Benchmark for Tb2Al3Si2 (C2/m)

Volume: calculated: DFT (r2SCAN) 19.08 Å³/atom | expt.: 19.12 Å³/atom (diffraction)